First-principles data

Crystal & Symmetry & Case & Theory & Remark & Result & expt. \\
\hline
Co1 Pd1 Si2 & P2_1 & uniaxial [010] strain of -1.5% & PBEsol & - & unit-cell edge length a 4.616 angstrom; b-axis lattice constant 4.543 angstrom; cell parameter along the c axis 4.632 angstrom; crystal density 7.577 g/cc; mean nearest-neighbor separation 2.372 angstrom; d_min(Si–first shell) 2.336 angstrom & - \\
In2 S1 Se1 & Pm & uniaxial [100] strain of -3%, laterally clamped & PBE+D3(BJ) & - & mean nearest-neighbor separation 2.552 angstrom; d_min(Se–first shell) 2.630 angstrom; maximum first-shell Se–neighbour separation r_max 2.637 angstrom & - \\
Ag1 F2 O2 V1 & P2_1/m & - & PBE+U & - & magnetic moment per atom 0.00 Bohr magnetons per atom & - \\
wurtzite aluminum antimonide & P6_3mc & under biaxial strain of +0.75% in the (0001) plane & optB88-vdW & - & cell volume per atom 30.6 Å³/atom & unstrained AlSb (F-43m): volume = 28.86 Å³/atom (diffraction) \\
As1 Nb8 P7 & C2 & +4.5% [100]/[010] shear strain & PBE & - & strain energy Es 10.38 meV atom⁻¹; shear stress component 4.681 GPa & - \\
CsCl-type CuZr & - & - & PBE & - & average DOS within approximately ±0.2 eV of the Fermi level 1.331 states/eV per atom; Fermi-surface average of vF 3.050 10⁵ m/s & - \\
Al2 Ga1 P3 & Cc & - & GW (G0W0 from PBE) & - & calculated energy gap 2.24 eV & - \\
orthorhombic copper(II) selenide & - & uniaxial [001] strain of +0.75% & r²SCAN & - & unit-cell edge length a 3.925 angstrom; b-axis lattice constant 7.001 angstrom; cell parameter along the c axis 17.27 angstrom; crystal density 5.983 g/cc; mean nearest-neighbor separation 2.357 angstrom; d_min(Cu–first shell) 2.285 angstrom & unstrained CuSe (P63/mmc): density = 5.99 g/cm³ (298 K) \\
C4 Hf1 Mo1 Si2 & P3m1 & - & PBE & - & cell volume per atom 12.5 Å³/atom & - \\
Co1 Fe1 Na2 O4 & P-3m1 & - & PBEsol & - & maximum local spin moment 4.014 μB & - \\
B2 cobalt monosilicide & - & under biaxial strain of +3.6% in the (111) plane & LDA & - & average DOS within approximately ±0.2 eV of the Fermi level 0.865 states/eV per atom; Fermi-surface average of vF 2.478 10⁵ m/s; spin polarisation in the vicinity of the Fermi level -55.44 %; maximum local spin moment 0.496 μB; strain energy Es 25.69 meV atom⁻¹; ⟨σ∥⟩ (tension positive) 11.13 GPa & - \\
Ba2 O1 S1 & R-3m & under biaxial strain of -1% in the (0001) plane & LDA & - & calculated energy gap 1.71 eV & - \\
Hf1 Nb2 O9 Sr3 & P-3m1 & - & SevenNet-l3i5 (machine-learned potential) & - & cell volume per atom 13.9 Å³/atom & - \\
C3 Nb2 Ta1 & Immm & uniaxial [001] strain of -1.5% & PET-OMat-S (machine-learned potential) & - & cell volume per atom 11.3 Å³/atom & - \\
germanium carbide & - & atomically thin sheet, +1.6% uniaxial strain along the shortest lattice vector & PET-MAD-S 1.6 (machine-learned potential) & without LO-TO splitting & highest optical phonon frequency at Γ 831 cm-1 & - \\
In2BP2As & Imm2 & - & PET-OMAD-S (machine-learned potential) & without LO-TO splitting & highest optical phonon frequency at Γ 697 cm-1 & - \\
RbCdBr3 & Pm-3m & - & PBEsol & - & Hill-averaged shear modulus GH 12.61 GPa; Hill Young's modulus EH 33.15 GPa; elastic stiffness coefficient c11 54.94 GPa; elastic stiffness coefficient c12 17.12 GPa; elastic stiffness coefficient c44 9.56 GPa & - \\
Ag1 In1 O1 & P-42m & - & PBEsol & - & unit-cell edge length a 5.163 angstrom; cell parameter along the c axis 8.858 angstrom; crystal density 6.716 g/cc; mean nearest-neighbor separation 2.124 angstrom & - \\
As2 Mn1 O6 & P-31m & uniaxial [11-20] strain of -1.6% & SevenNet-0 (machine-learned potential) & - & strain energy Es 1.906 meV atom⁻¹; σ (uniaxial, tension positive) -3.491 GPa & - \\
MnGa4 & Im-3m & - & LDA & doubtful & average DOS within approximately ±0.4 eV of the Fermi level 0.345 states/eV per atom & - \\
GeSi2N4 & Pm & - & PBE0@PBE & - & calculated energy gap 5.76 eV & - \\
cubic barium chloride & Fm-3m & uniaxial [001] strain of +0.75% & LDA & - & hole effective mass (harmonic mean over directions) 1.048 m_e; strain energy Es 0.228 meV atom⁻¹; σ (uniaxial, tension positive) 0.337 GPa & - \\
Bi2 Cs3 & C2/c & uniaxial [100] strain of +1% & PBEsol & - & maximum first-shell Bi–neighbour separation r_max 2.940 angstrom; average Poisson strain -0.307 % & - \\
Ba1 Pb1 Se6 V2 & P-6m2 & - & LAK & - & magnetic moment per atom 0.20 Bohr magnetons per atom & - \\
CoCuAl3 & P3m1 & +2% biaxial strain in the (11-20) plane & CHGNet 0.3.0 (machine-learned potential) & - & strain energy Es 3.953 meV atom⁻¹; ⟨σ∥⟩ (tension positive) 2.204 GPa & - \\
Hf3 N4 O6 Zr3 & Cm & uniaxial [010] strain of +1% & r²SCAN & - & unit-cell edge length a 10.45 angstrom; b-axis lattice constant 4.086 angstrom; cell parameter along the c axis 10.57 angstrom; crystal density 7.077 g/cc; mean nearest-neighbor separation 2.078 angstrom; d_min(Hf–first shell) 1.980 angstrom & - \\
Sr2TiNbO6 & P4/mmm & +2.4% uniaxial strain along [110] & r²SCAN & - & unit-cell edge length a 4.013 angstrom; cell parameter along the c axis 7.923 angstrom; crystal density 5.366 g/cc; mean nearest-neighbor separation 2.140 angstrom; d_min(Sr–first shell) 2.738 angstrom; maximum first-shell Sr–neighbour separation r_max 2.903 angstrom & - \\
GaAlB2N4 & P3m1 & +1.5% biaxial strain in the (0001) plane & PBE & - & calculated minimum vertical band gap 3.204 eV & - \\
Zr5Bi3As & P63/mcm & - & MACE-MPA-0 (machine-learned potential) & - & elastic stiffness coefficient c44 64.67 GPa; Poisson's ratio (Voigt–Reuss–Hill average) 0.258; longitudinal sound velocity vl (polycrystalline) 4.511 km/s; transverse acoustic velocity vT in polycrystalline form 2.577 km/s; Debye temperature from elastic constants 302.6 K & - \\
Br3 Cl3 Cr1 Fe1 & R3 & - & rev-vdW-DF2 & - & formation energy per atom -0.96 eV/atom & - \\
Zn & Fm-3m & - & PBEsol & doubtful & Fermi-surface average of vF 13.96 10⁵ m/s & - \\
Sc4InB2N7 & Cm & - & revTPSS & doubtful: it includes the strain energy of another functional's geometry & formation energy per atom -0.97 eV/atom & - \\